First-principles data

| crystal | space group | case | measured | method | remark | result |
|---|---|---|---|---|---|---|
| Ta2AlC | R-3m | neutral missing aluminum atom | - | r2SCAN meta-GGA | - | change in net magnetic moment per vacancy 0.00 μB |
| CrTiO5 (110) surface | Cc | NM calculation | - | r2SCAN meta-GGA | - | γ_surf 0.39 J/m^2 |
| MoTc7As15Te | Pm | - | - | optB88-vdW | - | magnetic moment per atom 0.00 μ_B/atom |
| CsHf2As3 | P-3m1 | - | - | r²SCAN+rVV10 | - | theoretical electronic band gap 0.00 eV |
| double perovskite La2MgGeO6 (11-20) surface | - | - | - | r2SCAN meta-GGA | - | γ_surf 1.23 J/m^2 |
| Rb2AsSe2 | P21/c | - | - | HSE06+D3 | - | volume per atom 34.6 Å³/atom |
| Chevrel-phase NiMo6Te8 | P-1 | - | - | r2SCAN meta-GGA | - | magnetic moment per atom 0.00 μ_B/atom |
| MnCH3PO3·H2O (010) surface | Pmn21 | - | - | r²SCAN+U+rVV10 | - | E_vac − E_VBM 5.05 eV |
| K24Ir8O33 | Fmm2 | - | - | r²SCANh | - | D_calc 4.38 g/cc; energy above the convex hull of competing phases 7 meV atom⁻¹ |
| CaAl2SiN4 | P3121 | - | - | r2SCAN meta-GGA | - | magnetic moment per atom 0.00 μ_B/atom |
| OsIr | R-3m | slab: large | - | r2SCAN meta-GGA | +0.04 eV on another face | r2SCAN-calculated oxygen adsorption energy ΔE_O -0.41 eV |
| V7Mn6Fe2 (001) surface | I4/mmm | - | - | r2SCAN meta-GGA | - | γ_surf 2.81 J/m^2 |
| Sr4Zn3Si3O13 | P-43n | (211) surface | - | r2SCAN meta-GGA | - | γ_surf 0.82 J/m^2 |
| Nd4SmTbTa2N8 | C2/m | - | - | r2SCAN meta-GGA | - | formation enthalpy -1.54 eV atom⁻¹ |
| BiMgTaO6 | P-421m | - | - | HSE06 hybrid DFT | - | theoretical electronic band gap 2.01 eV |
| ordered Mg0.8Zn0.2O | C2/m | - | - | DD-r²SCANH with spin-orbit coupling | - | DD-r2SCANH minimum direct gap minus fundamental gap 0.33 eV |
| Y8P3S4 | C2/m | - | - | r2SCAN meta-GGA | - | theoretical electronic band gap 0.00 eV |
| marcasite FeTe2 | Pnnm | - | band gap = 0.35 eV (electrical transport) | HSE06 hybrid DFT | - | theoretical smallest direct gap 1.46 eV; theoretical band gap with SOC 1.09 eV |
| CaAgCl3 | R3c | - | - | r²SCAN+rVV10 | - | shear modulus μ 9 GPa; elastic modulus 25 GPa |
| KMo2O5 | Pnma | - | - | r2SCAN meta-GGA | - | maximum magnetic moment on an individual atom 1.01 μB; net magnetization 0.00 T; E(lowest non-FM order) − E(FM) -118 meV per magnetic atom |
| Zn2OH(OH) | Cmc21 | - | - | an optimally tuned hybrid (PBE-based) | - | tuned amount of Fock exchange in the short range 43.3 %; mean-square spread of the Wannier orbital chosen for optimal tuning 1.61 Å² |
| CaZnGe2N4 | I-4 | - | - | HSE06 hybrid DFT | - | theoretical smallest direct gap 3.05 eV |
| Ag8Al | I4/mmm | - | - | r2SCAN meta-GGA | - | formation enthalpy -0.01 eV atom⁻¹ |
| Mg2InAsTe2 | P63mc | - | - | r²SCAN+rVV10 | - | formation enthalpy -0.78 eV atom⁻¹ |